MgZnO₂ (magnesium zinc oxide) (space group P3m1, trigonal), P3m1 order with 12% unlike pairs
functional: GLLB-SC
calculated energy gap: 3.00 eV
experiment: Mg0.5Zn0.5O (alloy): band gap = 4.5 eV (film, metastable solid solution)

WO3 (space group P4/nmm)
functional: LDA
remark: doubtful
m_h* (harmonic average over directions): 1.655 m0

CdZnS₂ (cadmium zinc sulfide) (space group Ima2, orthorhombic), -1.5% biaxial strain in the (100) plane
functional: r2SCAN
cell length a: 8.079 Å
unit-cell parameter b: 7.884 Å
lattice constant c: 11.07 Å
mass density: 4.560 g/cc
mean nearest-neighbour distance: 2.372 Å
d_min(S–first shell): 2.299 Å

CdSnSe2 (space group P4mm)
functional: LAK
calculated energy gap: 0.00 eV

InGaAl₄N₆ (indium gallium aluminum nitride) (space group P3m1, trigonal), +2.4% biaxial strain in the (11-20) plane
functional: PBEsol
strain along the (112̄0) plane normal: -1.416 %

CuSn2ZnO4 (space group P4mm), at 4 GPa
functional: r2SCAN+rVV10
cell length a: 3.767 Å
lattice constant c: 7.410 Å
mass density: 6.798 g/cc
mean nearest-neighbour distance: 2.019 Å
d_min(O–first shell): 1.916 Å
longest O–neighbour distance in the first coordination sphere: 2.164 Å

CoNi₃Si₄ (cobalt nickel silicide) (space group Pm, monoclinic)
functional: WC
density of electronic states g(E) within roughly 0.2 eV on either side of the Fermi level: 0.295 states/eV per atom

Ag2CaH2Cl2 (space group P4/mmm)
functional: r2SCAN+rVV10
calculated energy gap: 0.00 eV

Sn₂S₂SeTe (space group P3m1, trigonal)
functional: PBE+D3(BJ)
mass density: 5.688 g/cc
mean nearest-neighbour distance: 2.750 Å
cell length a: 3.777 Å
lattice constant c: 12.01 Å
Sn-site bond length averaged over the 6 nearest neighbours: 2.868 Å

Cd₄SeTe₃ (space group P3m1, trigonal)
functional: PBE
electron effective mass m*: 0.04 m0

Fe-Co-Pd compound FeCo₂Pd₄ (space group R3̄m, rhombohedral)
functional: EAM (force field)
incompressibility: 188 GPa

SbPS₄ (space group P3m1, trigonal)
functional: PBE+D3(BJ)
volume: 20.2 A^3/atom
experiment: SbPS4 (P-1): volume = 25.58 Å³/atom (293 K, diffraction)